Computed values

formula, symmetry, functional, remark, result, measured
Ar1 F6 Si1 Tl2, "I4/mmm, No. 139", HSE, -, computed E_g^dir 5.93 eV, -
Al1 Mg2 N4 Sb1, "Pc, No. 7", HSE, -, computed E_g^dir 3.41 eV, -
Be1 F4 Ge1, "P2₁, No. 4", HSE06+D3, -, computed E_g^dir 6.66 eV; density ρ 3.11 g cm⁻³; energy relative to competing phases 17 meV/atom, -
Al1 Ca1 O5 Ta1, "C2/c, No. 15", r2SCANh, -, computed E_g^dir 5.47 eV; computed electronic band gap E_g with SOC included 5.34 eV; density ρ 5.44 g cm⁻³; energy relative to competing phases 5 meV/atom, -
Ge1 Li2 O4 Zn1, "Pc, No. 7", HSE, -, computed E_g^dir 5.09 eV; density ρ 4.12 g cm⁻³; energy relative to competing phases -36 meV/atom, -
F3 Li1 Ra1, "P6₃/mmc, No. 194", r2SCAN0, -, computed E_g^dir 10.88 eV; density ρ 7.21 g cm⁻³; energy relative to competing phases 15 meV/atom, -
Cu2 O3 Ti1, "Cm, No. 8", HSE, -, computed E_g^dir 2.57 eV; density ρ 5.25 g cm⁻³; energy relative to competing phases 37 meV/atom, -
Ag1 Cs1 F3, "I4/mcm, No. 140", HSE, -, computed E_g^dir 1.99 eV, -
skutterudite IrP3, Im-3, HSE, -, computed E_g^dir 1.07 eV, -
Dy1 F4 Tl1, "P4/mmm, No. 123", HSE, 4f levels left out, computed E_g^dir 4.88 eV, -
Cl8 Fe1 Li6, "Fm3̄m, No. 225", r2SCAN+U, -, computed E_g^dir 3.27 eV, -
AcBr3, R-3, HSE, -, computed E_g^dir 5.70 eV, -
F5 Lu1 Tl2, "Cmcm, No. 63", HSE, -, computed E_g^dir 4.78 eV, -
SrCaSi, F-43m, HSE, -, computed E_g^dir 0.90 eV, -
Cs2Te, Cmcm, r²SCAN, -, computed E_g^dir 1.67 eV, Cs2Te (Pnma): band gap 3.3 eV
LuOF, Pca21, HSE, -, computed E_g^dir 6.47 eV, -
Ba1 F6 Pb2, "P3, No. 143", PBE0, -, computed E_g^dir 6.08 eV; computed electronic band gap E_g with SOC included 5.54 eV; density ρ 7.34 g cm⁻³; energy relative to competing phases 42 meV/atom, -
MnFeF6, C2/c, r2SCAN+U, -, computed E_g^dir 1.28 eV, -
cubic perovskite PbGeO₃, -, HSE, -, computed E_g^dir 3.10 eV; density ρ 9.67 g cm⁻³; energy relative to competing phases 224 meV/atom, PbGeO3 (phase not stated): density 6.54 g/cm³ (single crystal)
Bi1 Cs1 I2 S1, "P2₁/m, No. 11", HSE, -, computed E_g^dir 2.26 eV, -
LiCaMgSiN3, C2/m, HSE, -, computed E_g^dir 4.63 eV, -
NaAsSe2, Cc, HSE, -, computed E_g^dir 1.77 eV, "NaAsSe2 (Pc): band gap 1.75 eV (powder, optical absorption edge)"
BaSr3MgSe5, R3m, r²SCAN, -, computed E_g^dir 2.97 eV, -
KRhF4, C2/c, HSE, -, computed E_g^dir 3.21 eV, -